Simulation summary

formula  space group  case  expt.  method  calculated smallest direct gap [eV]
elemental nitrogen (N)  P-1  +1.5% [010] uniaxial strain, lateral dimensions fixed  N2 (Pa-3): optical gap 8.5 eV (film, 6 K, VUV absorption)  GAM  6.920